PBE gives hexagonal WC (P6̄m2) (+1% biaxial strain in the (0001) plane, other dimensions held) a near-Fermi-level density of states (DOS, window half-width ≈ 0.2 eV) of 0.152 states/eV per atom, an average vF of 5.015 10⁵ m/s, a strain energy of 5.882 meV/atom and a mean biaxial stress (tension positive) of 8.829 GPa.
PBE predicts that TiGeSi (Fdd2) (+0.8% biaxial strain in the (001) plane) has a near-Fermi-level density of states (DOS, window half-width ≈ 0.2 eV) of 0.369 states/eV per atom, a strain energy of 2.198 meV/atom and a mean biaxial stress (tension positive) of 2.854 GPa.
PBE+D3(BJ) predicts that GaInPSb (P3m1) (at 6 GPa) has a volume of 25 Å3/atom.
mBJ gives NbLiS₃ (R3c) (+1.5% biaxial strain in the (0001) plane) (remark: doubtful: the result may have an error that comes from the set-up or the analysis) an average electron effective mass of 0.61 mₑ.
PBE+D3(BJ) predicts that VBiAs₂Br₂ (Pmm2) has a calculated bandgap energy of 0.0 eV.
LDA gives Al₄C₂Ge (R3m) (at 4 GPa) a near-Fermi-level density of states (DOS, window half-width ≈ 0.2 eV) of 0.361 states/eV per atom.
PBE predicts that Co2SnBi (P21) (at 4 GPa) has a near-Fermi-level density of states (DOS, window half-width ≈ 0.2 eV) of 1.046 states/eV per atom.
PET-MAD-S 1.6 (machine-learned potential) predicts that t-HfO₂ has a volume of 11 Å3/atom. In the lab, HfO2 (P21/c) shows a volume of 11.53 Å³/atom (diffraction).
r2SCAN gives an ultrathin sheet of Sn₃Se₄S₂ (+2% uniaxial strain in its plane, at right angles to a shortest lattice vector, other dimensions held) an electron affinity of 5.3 eV.
CHGNet 0.3.0 (machine-learned potential) predicts that Co₃Fe (Pmm2) (-0.5% biaxial strain in the (001) plane) has a volume of 11 Å3/atom.
PBE predicts that KAgBr₂ (P4/mmm) has a mass density of 4.640 g/cm³, a mean nearest-neighbour distance of 3.271 Å, an a of 3.795 Å, a lattice parameter c of 22.88 Å and an average Ag-site bond length (14 nearest neighbors) of 3.428 Å.
r2SCAN gives monoclinic BiBaO₃ (C2/m) (+0.5% biaxial strain in the (001) plane) a strain energy of 0.373 meV/atom and a mean biaxial stress (tension positive) of 0.921 GPa.